HfZrO4 in P21, (100) surface, 5.0 Å film | DFT (PBEsol) | VBM depth below vacuum 7.25 eV
columbium, slab model of the (111) surface, roughly 8 Å in thickness, outermost Nb sites occupied by Ta | DFT (PBEsol) | theoretical band gap 0.00 eV
TiPdSi2 in Pmc2_1, #26 | MACE-MPA-0 (machine-learned potential) (remark: without LO-TO splitting) | top zone-centre optical mode 344 cm-1
ordered Hf0.5Ti0.5Si2(110) in F222, #22, 6.3 Å thick | SevenNet-l3i5 (machine-learned potential) | specific surface energy 2.05 J/m^2
Al3AsSb2(010) in Imm2, #44, 12.7 Å thick | PBE+D3(BJ) (remark: doubtful: it includes the strain energy of another functional's geometry) | specific surface energy 0.76 J/m^2
rhombohedral tungsten(IV) sulfide, 2D sheet, 1L | DFT-LDA | VBM depth below vacuum 5.81 eV [experiment: WS2 (R3m): ionisation energy = 5.74 eV (film, 1 layer)]
CaBi2(001) in Cmcm, #63, 11.3 Å thick | r2SCAN+rVV10 | near-Fermi-level density of states (DOS, window half-width ≈ 0.2 eV) 0.633 states/eV per atom
indium metal(001) in I4/mmm, #139, 9.0 Å thick | DFT (PBEsol) | near-Fermi-level density of states (DOS, window half-width ≈ 0.2 eV) 0.490 states/eV per atom
rhodium monoboride in P6_3/mmc, #194 | MACE-MPA-0 (machine-learned potential) | ΔH_f -0.40 eV atom⁻¹
Mn3GaN in Pm-3m | MACE-MPA-0 (machine-learned potential) | average volume per atom 11.0 Å³/atom
AlInGa4As6 in Cm | PET-OMAD-S (machine-learned potential) | average volume per atom 23.6 Å³/atom
Ga2AlP2Sb in P3m1, #156 | PET-MAD-S 1.6 (machine-learned potential) | average volume per atom 23.0 Å³/atom
NaNbSeS in P-6m2, #187 | PET-MAD-S 1.6 (machine-learned potential) | average volume per atom 19.1 Å³/atom
elemental selenium in P3_121, #152, neutral interstitial Se, relative to the pure elements, supercell of 27 atoms | DFT-LDA (remark: doubtful: it includes the strain energy of another functional's geometry) | formation enthalpy 1.36 eV
rock-salt CsCl in Fm-3m, (110) surface, 7.3 Å film | hybrid DFT (HSE06) | VBM depth below vacuum 6.28 eV [experiment: CsCl (Pm-3m): ionisation energy = 7.71 eV (photoelectric threshold)]
CrAu4 in I4/m | DFT (PBE) | near-Fermi-level density of states (DOS, window half-width ≈ 0.2 eV) 0.498 states/eV per atom | DOS spin polarization near E_F 28.21 % | maximum local spin moment 3.359 Bohr magnetons [experiment: ordered moment = 3.2 μB (Au4X structure, for Cr, literature magnetic measurement)]